When a two-dimensional (2D) nanosheet of ordered In0.5Ga0.5Se is calculated with GGA-PBEsol (remark: doubtful), the E_vac − E_CBM is 4.20 eV.
When ordered Al0.75In0.25N (space group #215) is calculated with GGA-PBE, the ρ is 4.416 g/cm³, the mean nearest-neighbour distance is 1.953 Å, the unit-cell parameter a is 4.558 Å and the mean bond length between the N site and its 4 nearest neighbours is 1.978 Å.
We ran r2SCAN meta-GGA on CsCl-type LiPd (space group Pm-3m) (remark: doubtful) and found that its mean magnitude of the group velocity on the Fermi surface is 8.547 10⁵ m/s.
We ran GGA-PBEsol on a two-dimensional (2D) nanosheet of MgO (magnesium monoxide) and found that its mean nearest-neighbour distance is 2.037 Å, its geometric thickness (center to center of the outermost atoms) is 2.211 Å, its unit-cell parameter a is 2.880 Å and its mean bond length between the Mg site and its 3 nearest neighbours is 2.037 Å.
When BaSb2O6 (barium metaantimonate) (space group #162) is calculated with GGA-PBEsol, the mean atomic volume is 15.7 Å³ per atom. Measurements on BaSb2O6 (P-31m) find a volume of 15.59 Å³/atom (294 K, diffraction).
When CoAgIn5Sn (space group P4mm) (at 1.5 GPa) is calculated with GGA-PBEsol, the density of states within about 0.2 eV of the Fermi energy is 0.448 states/eV per atom, the spin polarisation of the electronic states near the Fermi level is -1.75 % and the maximum local spin moment is 0.606 μB.
We ran GGA-PBEsol on Sr2ScNbO6 (strontium scandium niobium oxide) (space group #87) (+1.5% uniaxial strain along [100]) and found that its strain energy Es is 1.761 meV per atom and its longitudinal stress in uniaxial tension (+) or compression (−) is 3.114 GPa.
When ordered CdS0.5Te0.5 (space group #166) is calculated with PET-OMAD-S (machine-learned potential), the modulus of rigidity (Hill average) is 23.07 GPa, the Young's modulus (Voigt–Reuss–Hill average) is 61.74 GPa, the C11 is 88.60 GPa, the C12 is 44.56 GPa, the C13 is 54.24 GPa and the C33 is 91.04 GPa.
We ran GGA-PBEsol on Al8BC5 (space group #166) (+1.6% uniaxial strain along [0001]) and found that its mean atomic volume is 11.9 Å³ per atom.
When Ta2O5 (ditantalum pentoxide) (space group #25) is calculated with optB88-vdW, the CBM effective mass is 0.57 m0.
We ran MACE-MPA-0 (machine-learned potential) on La2CuSi (lanthanum copper silicide) (space group #123) and found that its modulus of rigidity (Hill average) is 7.30 GPa, its Young's modulus (Voigt–Reuss–Hill average) is 20.81 GPa, its C11 is 45.89 GPa, its C12 is 45.20 GPa, its C13 is 46.60 GPa and its C33 is 67.63 GPa.
When ordered Ga0.5Al0.5N (space group #156) (+1.6% biaxial strain in the (0001) plane) is calculated with HSE06@PBE, the calculated energy gap is 3.96 eV.
We ran GGA-PBEsol on HfV3O8 (hafnium vanadium oxide) (space group #21) and found that its mean atomic volume is 11.4 Å³ per atom.
We ran RPBE on Ga2NAs (space group #156) and found that its density of states within about 0.2 eV of the Fermi energy is 0.134 states/eV per atom.
When antiperovskite Sr3SnO (space group #221) is calculated with HSEsol, the calculated minimum vertical band gap is 0.174 eV.
When CaMgHfGe2 (space group Cmmm) (-1% biaxial strain in the (001) plane) is calculated with MACE-MPA-0 (machine-learned potential), the mean atomic volume is 20.7 Å³ per atom.
We ran DFT-LDA on SnWO5 (tin tungsten oxide) (space group #107) (at 6 GPa) (remark: doubtful) and found that its mh* (harmonic average over directions) is 1.463 m0.
When GaN (gallium mononitride) is calculated with r²SCAN0, the calculated minimum vertical band gap is 4.222 eV. When it is measured, the band gap is 3.5 eV (2H, 2 K, gap at Gamma).
When ZrLiPb2 intermetallic (space group #129) is calculated with vdW-DF-cx, the calculated energy gap is 0.00 eV.
We ran PBE+D3(BJ) on ordered WSe0.75Te1.25 (space group #6) (+1.5% biaxial strain in the (001) plane) and found that its density of states within about 0.4 eV of the Fermi energy is 0.282 states/eV per atom, its strain energy Es is 5.974 meV per atom and its ⟨σ∥⟩ (tension positive) is 2.831 GPa.
We ran DFT-LDA on In4GaAl2P7 (space group R3m) and found that its mh* (harmonic average over directions) is 0.158 m0.
When La2NiInSb4 (space group P-4m2) is calculated with GGA-PBE (remark: without LO-TO splitting), the highest phonon wavenumber at q = 0 (without LO–TO splitting) is 161 1/cm.
We ran r2SCAN meta-GGA on ordered InP0.5Sb0.5 (space group #115) (on the lattice of In2PAs) (remark: without LO-TO splitting) and found that its highest phonon wavenumber at q = 0 (without LO–TO splitting) is 330 1/cm.
We ran MACE-MPA-0 (machine-learned potential) on CaBi2O6 (calcium bismuth oxide) (space group #136) and found that its C44 is 36.42 GPa, its ν (Hill average) is 0.302, its polycrystalline P-wave velocity is 4.724 km s⁻¹, its isotropic aggregate VS is 2.518 km s⁻¹ and its elastic-constant Debye temperature TD is 340.5 K.